Computed values

formula, space group, case, functional, remark, result, experimental value
K2TeCl6, Fm-3m, at 1 GPa, PET-OMAD-S (machine-learned potential), -, cell volume per atom 27 Å3/atom, K2TeCl6 (Fm-3m) at ambient pressure: volume = 28.96 Å³/atom (diffraction)
Cd2SSe, P4/mmm, +1% biaxial strain in the (001) plane, PBE, doubtful, density of states N(E) averaged over approximately EF ± 0.2 eV 0.099 states/eV per atom, -
ZnSiN₂, P6̄m2, -, LDA, without LO-TO splitting, highest optical phonon frequency at Γ 741 cm⁻¹, -
hcp Fe, -, +1.5% biaxial strain in the (0001) plane, r2SCAN+rVV10, -, lowest optical phonon frequency at Γ (imaginary shown as negative) 242.5 cm⁻¹, -
W₂MoGe₃Si₃, Cm, +0.75% uniaxial strain along [001], PBEsol, -, cell volume per atom 14 Å3/atom, -
β-Si₃N₄, -, -, RPBE+D3, -, computed energy band gap 4.4 eV, Si3N4 (amorphous): band gap = 5.0 eV (approximate value)
VPt2Se6, P-3m1, -, PBEsol, -, magnetic moment per atom 0.1 Bohr magnetons per atom, -
ZrGeO4, Cmmm, -, LDA, -, me* 0.36 m₀, -